Experiment gives AgInTe2 (I-42d) a volume of 33.02 Å³/atom (diffraction). When tetragonal AgInTe2 (P-4m2) is calculated with DFT-PBEsol, the volume is 33.7 Å³/atom.

We ran PET-MAD-S 1.6+D3(BJ) (machine-learned potential) on Janus SnSSe (P3m1) and found that its volume is 24.4 Å³/atom.